Comparing methods with experiment: electron-phonon coupling

alpha-Zr
- calculated, DFT (PBEsol): 0.737
- calculated, linear response in r2SCAN: 0.54
- calculated, DFT (r2SCAN): 0.53
- lab: 0.41 (hcp, by McMillan's formula, Coulomb pseudopotential taken as 0.13)

Ir3Ge7-type Mo3Sb7
- calculated, DFT (r2SCAN): 1.24
- calculated, PBEsol + spin-orbit coupling: 0.89
- lab: 0.57 (polycrystal, by McMillan's formula, McMillan equation)

Al (Fm-3m)
- calculated, linear response in r2SCAN: 0.38
- calculated, DFT (r2SCAN): 0.373
- calculated, DFT (PBEsol): 0.407
- lab: 0.38 (by McMillan's formula)

LaRh2Ga2 (P4/nmm)
- calculated, DFT (r2SCAN): 0.9
- lab: 0.641 (polycrystal, by McMillan's formula, McMillan formula)